First-principles data

## eta2-AlCu in C2/m, (100) surface, 5.9 Å film
GGA-PBE results
computed bandgap: 0.0 eV
observed: bulk AlCu (C2/m): band gap 0 eV (metallic, no gap)

## AgCaGaSb₂ in P3m1, In incorporated on the Ca sublattice, sublattice concentration 1/6
PET-OMAD-S (machine-learned potential) results
substitution energy: 2.2 eV

## Co₃Ni₂Si₁₀ (001) surface in C2/m, 8.1 Å thick
GGA-PBE results
workfunction: 4.8 eV

## ordered TaW₀.₅Mo₀.₅Al₆ in Pmmm, neutral vacant Al site (site 2 of 6), supercell size: 32 atoms
GGA-PBEsol results
mean outward NN displacement Δr around the defect: -0.044 Å
maximum change in position of a host atom: 0.086 Å

## Ag4Zn2Si2S5O3 in P1
MACE-MPA-0+D3(BJ) (machine-learned potential) results
Hill shear modulus: 15.60 GPa
E_Hill: 42.81 GPa
highest phonon frequency at q = 0 for the cell used in the calculation: 876.6 cm-1
excess enthalpy over a mechanical mixture of Pc Ag₂ZnSiO₄ and Pc Ag₂ZnSiS₄: 18.98 meV atom⁻¹
ν (Hill average): 0.372
isotropic aggregate VP: 3.949 km/s

## AuPt₃ (001) surface in C2/c, 4.6 Å thick
PW91 results
workfunction: 5.7 eV

## SnO2 in Pbca, (010) surface, 9.7 Å film
MACE-MPA-0 (machine-learned potential) results
surface formation energy: 1.2 J/m^2

## LaNi2P2 in I4/mmm, (100) surface, 7.9 Å film
GGA-PBEsol results
workfunction: 3.9 eV

## HfNTi (100) surface in Cmmm, 3.5 Å thick
GGA-PBEsol results
workfunction: 3.8 eV

## CuSi₂Zr in P4/nmm, neutral Zr-on-Cu antisite defect, 32-atom cell, chemical potentials of the pure elements
GGA-PBEsol results
E_f: 1.5 eV

## InGa2AsSb2 in P3m1
GGA-PBEsol results
unit cell dimension a: 4.316 Å
cell parameter along the c axis: 10.63 Å

## CSi₇ in Amm2, P incorporated on the C sublattice, sublattice concentration 1/4
GGA-PBE results
density of electronic states g(E) within roughly 0.4 eV on either side of the Fermi level: 0.105 states/eV per atom

## FeB4 in Pnnm, (010) surface, 10.5 Å film
r2SCAN+rVV10 results
remark: doubtful: the cells may be in different spin or electronic states, so their differences needn't come from the stated change
density of electronic states g(E) within roughly 0.2 eV on either side of the Fermi level: 0.270 states/eV per atom

## Ga3AlAs4 in P-4m2, Hg substituting for Ga (site 2 of 2), under +1% of biaxial strain in the (001) plane, 1 in 12
GGA-PBEsol results
substitution energy: 1.4 eV

## 2H-MoSSe in P63mc, Br substituting for S, 1 in 8
PBE+D3(BJ) results
remark: doubtful
total magnetic moment per cell: 0.107 Bohr magnetons
maximum site-projected spin moment: 0.029 Bohr magnetons

## LaLuO3 in P3m1, (11-20) surface, 7.5 Å film
LAK results
EA: 1.2 eV

## Ge₃Si₂Sn in Imm2
GGA-PBEsol results
cell volume per atom: 23 Å3/atom

## Mg₂O₄SnZn (110) surface in I4mm, 4.3 Å thick
GGA-PBE results
E_vac − E_VBM: 4.5 eV

## Sn2S3Se, Ge substituting for Sn (next to 5 S and 1 Se) in a sheet, 1 in 12
GGA-PBEsol results
EA: 5.3 eV

## Cs₂Pt₃S₄ in Fmmm
GGA-PBEsol results
unit cell dimension a: 6.417 Å
unit cell dimension b: 10.91 Å
cell parameter along the c axis: 13.58 Å
ρ: 6.842 g/cm^3
mean nearest-neighbor separation: 2.639 Å
mean separation ⟨d⟩ between cesium and its 17 closest neighbors: 3.827 Å
observed: a = 6.39, b = 10.86, c = 13.6 Å (diffraction, on the paper's own axes)

## NdOI in P4/nmm
LDA (VWN) results
maximum site-projected spin moment: 3.024 Bohr magnetons

## Al₂AsGaP₂ in P3m1
GGA-PBE results
computed bandgap: 1.4 eV

## MnRh in Pm-3m
DFT-LDA results
cell volume per atom: 13 Å3/atom
observed: volume 14.10 Å³/atom (diffraction)

## HfZr2TiN4 in P2/m, S substituting for N (next to 2 Hf, 1 Ti and 3 Zr), 1 in 16
GGA-PBEsol results
density of electronic states g(E) within roughly 0.4 eV on either side of the Fermi level: 0.358 states/eV per atom